First-principles data

formula  space group  system  method  remark  result  observed
SnWSe2Te2  P3m1  -  SCAN  doubtful: it includes the strain energy of another functional's geometry  energy of formation -0.05 eV/atom  -
Nb2Ge3  I4/mmm  with the lattice vectors of W2Ge3  DFT-r2SCAN  -  density of states within about 0.2 eV of the Fermi level 0.438 states/eV per atom; Drude plasma energy (mean over directions) 4.196 eV; Drude plasma energy (in the basal plane) 3.436 eV; Drude plasma energy (along c) 5.405 eV; resistivity times mean free path, ρλ (mean over directions) 16.15 10⁻¹⁶ Ω m²; resistivity times mean free path, ρλ (in the basal plane) 20.89 10⁻¹⁶ Ω m²  -
ordered AlAs0.2Sb0.8  I-4  at 0.5 GPa  PET-OMat-S+D3(BJ) (machine-learned potential)  -  mean lattice thermal conductivity at 300 K 28.41 W/(m K); lattice thermal conductivity across the c axis at 300 K 28.83 W/(m K); lattice thermal conductivity along the c axis at 300 K 27.57 W/(m K); mean lattice thermal conductivity at 300 K with a single isotope of each element 28.82 W/(m K)  -
ordered GeS0.5Se0.25Te0.25  R3m  -  DFT-PBEsol  -  lowest optical phonon at the zone centre (negative if imaginary) -98.64 cm⁻¹  -
CaIn2TiO6  R3  -  MACE-MPA-0 (machine-learned potential)  -  volume 12.9 Å³/atom  -
CuPbAsO4  P-1  (001) plane strained biaxially by -1.5%  EV93  -  calculated smallest direct gap 2.284 eV  -
Ag2GaBSe4  I-4  -  PBEsol+D3  -  energy of formation -0.24 eV/atom  -
Ta5Mo3  Pmm2  -  DFT-r2SCAN  -  density 14.56 g/cm³; mean distance to the nearest neighbour 2.772 Å; lattice constant a 3.215 Å; lattice constant b 6.458 Å; lattice constant c 6.550 Å; mean distance from the Ta site to its first shell of neighbours 2.998 Å  -
L12 TiPd3  -  +1.5% strain applied along the [111] axis  DFT-PBEsol  -  energy relative to the unstrained cell 3.125 meV/atom; uniaxial stress, positive in tension 4.570 GPa  -
La2Ag  I4/mmm  -  BLYP  -  volume 33.0 Å³/atom  -
Ti2Ge5C7  R3m  with the lattice vectors of Ti2Si5C7  DFT-r2SCAN  without LO-TO splitting  top optical phonon 871 cm-1  -
TiZr4Zn3  P4/mmm  -  r2SCAN-L  doubtful: it relaxed to a cell whose proportions differ from the given one's by over 8%  density of states within about 0.2 eV of the Fermi level 0.843 states/eV per atom  -
YZrIr2Al  I-4m2  +2.4% strain applied along the [001] axis  HSEsol+SOC  -  calculated band gap 0.00 eV  -
TiIr2Cu  I4/mmm  -  optB88-vdW  -  density of states within about 0.2 eV of the Fermi level 0.815 states/eV per atom; mean Fermi velocity 3.828 10⁵ m/s  -
YNbN2  R-3m  -  PET-OMAD-S (machine-learned potential)  without LO-TO splitting  top optical phonon 554 cm-1  -
YAgTe2  Pmm2  -  DFT-PBEsol  without LO-TO splitting  top optical phonon 186 cm-1  -
Ti2Ga3B  Imm2  -  r2SCAN+D3(BJ)  -  volume 13.8 Å³/atom  -
ordered Ga0.2Al0.8P  I-4  (110) plane strained biaxially by -0.5%  DFT-HSE06  -  calculated band gap 2.23 eV  -
Sr2TiNbO6  I4/m  +2% strain applied along the [110] axis  MACE-MPA-0 (machine-learned potential)  -  energy relative to the unstrained cell 3.657 meV/atom; uniaxial stress, positive in tension 4.431 GPa  -
rock-salt CdS  Fm-3m  -  DFT-r2SCAN  -  volume 20.3 Å³/atom  CdS (F-43m): volume = 24.81 Å³/atom (diffraction)
Zr2Si  I4/mcm  -  r2SCAN+SOC  -  density of states within about 0.2 eV of the Fermi level 0.464 states/eV per atom  -
TiMnRu2  P4/mmm  -  optB86b-vdW  -  net moment 0.80 μB/atom  -
AgLu2AsSe2  I-4m2  with the lattice vectors of AgIn2AsSe2  DFT-HSE06  -  calculated band gap 1.83 eV  -
InGa4PSb4  R3m  -  PET-OMat-S (machine-learned potential)  -  lowest optical phonon at the zone centre (negative if imaginary) 28.89 cm⁻¹  -